Calculated properties

Compound & Symmetry & System & Method & Remark & Calculated E$_g$^dir [eV] & observed \\
\hline
α-quartz-type GaAsO4 & P3121 & - & r2SCAN0 & - & 6.89 & - \\
monoclinic Nb$_3$Se$_5$Cl$_7$ & #11 & structure relaxed with r2SCAN+rVV10 & B3LYP & it relaxed far from the starting structure & 2.44 & band gap = 1.49 eV (monoclinic, 300 K) \\
monoclinic Ag$_2$In$_2$GeSe$_6$ & #9 & structure relaxed with r2SCAN+rVV10 & G0W0 from r2SCAN, plus r2SCAN's shift by spin-orbit coupling & - & 1.49 & band gap = 1.62 eV (100 K, optical absorption edge) \\
Cs4Ge(P2Se6)2 & Pca21 & on the r2SCAN+rVV10 structure & HSE & it relaxed far from the starting structure & 2.14 & - \\
wurtzite ZnO & P63mc & on the r2SCAN structure & HISS & - & 3.45 & band gap = 3.37 eV (wurtzite, bulk) \\
hexagonal sodium antimonide & #194 & structure relaxed with r2SCAN+rVV10 & G0W0 from HSE06 & - & 1.54 & band gap = 1.1 eV (hexagonal, n-type photocathode) \\
rhombohedral chromium(III) sulphate (Cr$_2$(SO$_4$)$_3$) & #148 & - & PBE0 & - & 5.65 & - \\
orthorhombic rubidium titanyl phosphate (RbTiO(PO$_4$)) & #33 & - & B3LYP & - & 5.10 & optical gap = 3.22 eV (along c, polarized transmission) \\
orthorhombic potassium thioantimonate (K$_3$SbS$_4$) & #36 & - & B3LYP & - & 3.55 & - \\
CaI2 & P-3m1 & - & r2SCAN, corrected for spin-orbit coupling & - & 4.54 & - \\
tetragonal Na3PS4 & P-421c & - & r2SCANh & - & 3.37 & band gap = 4.05 eV (powder, UV-vis diffuse reflectance) \\
Na2Mg(CO3)2 & R-3 & - & HSE06+D3 & - & 6.82 & - \\
chalcopyrite ZnGeAs2 & I-42d & - & r2SCAN0 & - & 1.97 & band gap = 1.15 eV (chalcopyrite, at Γ) \\
orthorhombic thallium copper tin sulfide Tl$_2$Cu$_2$SnS$_4$ & #72 & geometry: r2SCAN & PBE0 & - & 2.21 & - \\
chalcopyrite copper aluminum sulfide & - & geometry: r2SCAN & HSE06 with spin-orbit coupling & - & 3.16 & band gap = 3.49 eV (chalcopyrite) \\
wolframite-type MnMoO4 & P2/c & - & PBE0 & - & 3.70 & - \\
rhombohedral caesium germanium iodide (CsGeI$_3$) & #160 & structure relaxed with r2SCAN+rVV10 & QSGW with the vertex & - & 1.54 & band gap = 1.6 eV \\
SiI4 & Pa-3 & - & PBE0 & - & 4.75 & - \\
monoclinic NaCeP$_2$Se$_6$ & #14 & structure relaxed with r2SCAN+rVV10 & CAM-B3LYP & - & 5.72 & - \\
monoclinic rubidium gold iodide RbAuI$_3$ & #12 & structure relaxed with r2SCAN+rVV10 & HISS & - & 1.09 & - \\
olivine-type lithium nickel phosphate & - & - & HSE & - & 5.63 & optical gap = 5.1 eV (powder, main absorption edge in diffuse reflectance) \\
chalcopyrite ZGP & #122 & geometry: r2SCAN & G0W0 from HSE06 & - & 2.24 & smallest direct gap = 2.34 eV (300 K, reflectance spectra) \\
zinc-blende cadmium(II) sulfide & - & - & r2SCAN+D4 & - & 1.57 & band gap = 2.4 eV (zincblende, 300 K, direct) \\
tetragonal thallium lead telluride Tl$_4$PbTe$_3$ & #140 & structure relaxed with r2SCAN+rVV10 & B3LYP & - & 0.91 & band gap = 0.19 eV (tetragonal, single crystal, ellipsometry / UV-vis diffuse reflectance) \\